Computed values

Calculations on NiAu$_{4}$Zn$_{3}$ (space group P4/mmm) with r2SCAN yield an imaginary part of the dielectric constant due to interband transitions at 3 eV of 8.4 and an imaginary part of the dielectric constant due to interband transitions at 5 eV of 4.8. With r2SCAN, we obtain for Mg$_{2}$Ni$_{3}$Rh (space group R-3m) a Drude plasma energy ħΩ_p of 4.32 eV, a square root of the mean-square Fermi velocity of 3.45 ×10⁵ m/s, a λ × ρ$_{0}$ of 9.95 ×10⁻¹⁶ Ω m², a minimum unscreened plasma frequency of 4.12 eV, a largest principal plasma frequency of 4.70 eV and a ρ$_{0λ}$ along the best axis of 8.79 ×10⁻¹⁶ Ω m². With r2SCAN+rVV10, we obtain for Sr$_{4}$GeSe$_{5}$ (space group I4) a mean Sr Bader volume of 19.4 Å^3, a mean Ge Bader volume of 21.6 Å^3 and a mean Se Bader volume of 38.7 Å^3. Calculations on Ca$_{2}$MgPt$_{7}$P$_{3}$ (space group I-4m2) with r2SCAN yield an electric field gradient (EFG) V$_{zz}$ at calcium nuclei of 0.44 ×10²¹ V/m², an electric field gradient asymmetry η at the calcium nucleus of 0.18, an absolute value of the nuclear quadrupole coupling constant of calcium of 0.437 MHz, a highest-frequency Ca NQR line of 0.093 MHz, an electric field gradient (EFG) V$_{zz}$ at magnesium nuclei of 0.10 ×10²¹ V/m² and an electric field gradient asymmetry η at the magnesium nucleus of 0.00. With r2SCAN, we obtain for MnNiAl$_{2}$ (space group P4/mmm) a μ_0M_s of 0.65 T and a spin polarization P at the Fermi energy of 7 %. As measured, Ni0.5Mn0.5Al (alloy, Pm-3m) has a saturation moment per atom of 0.385 μB (4 K, vibrating sample magnetometry). With r2SCAN, we obtain for LiY3Tl4 (space group R-3m) an imaginary part of the dielectric constant due to interband transitions at 3 eV of 11 and an imaginary part of the dielectric constant due to interband transitions at 5 eV of 6.5. With r2SCAN, we obtain for Rh$_{2}$In$_{2}$Ga (space group P4/mbm) a 450 nm reflectance of 38 %, a 550 nm reflectance of 44 %, a 633 nm reflectance of 50 % and a 650 nm reflectance of 50 %. With r2SCAN, we obtain for CaS2 (space group I4/mcm) a hull distance of 66 meV per atom, a cohesive energy of 4.24 eV atom⁻¹ and a density of 2.75 g cm⁻³. With r2SCAN, we obtain for Ti6BiSb (space group Amm2) (remark: metallic, and in good metals electrons carry most of the heat) a B/G ratio of 2.22, a longitudinal sound velocity of 5.00 km s⁻¹, a shear wave velocity of 2.65 km s⁻¹, an average speed of sound of 2.96 km s⁻¹, a θ$_{Debye}$ of 335 K and a theoretical minimum κ$_{L}$ of 0.83 W/m·K. With r2SCAN, we obtain for Zr$_{2}$RhIr (space group Cmcm) a single-crystal elastic constant C44 of 95.5 GPa, a single-crystal elastic constant C55 of 77.4 GPa and a single-crystal elastic constant C66 of 53.2 GPa. With r2SCAN, we obtain for La$_{2}$RuCu$_{2}$ (space group C2/m) a mean La Bader volume of 23.8 Å^3, a mean Ru Bader volume of 24.2 Å^3 and a mean Cu Bader volume of 20.8 Å^3. Calculations on Ru$_{2}$WAl (space group Fm-3m) with r2SCAN yield a magnetic moment of 0.1 Bohr magnetons per atom.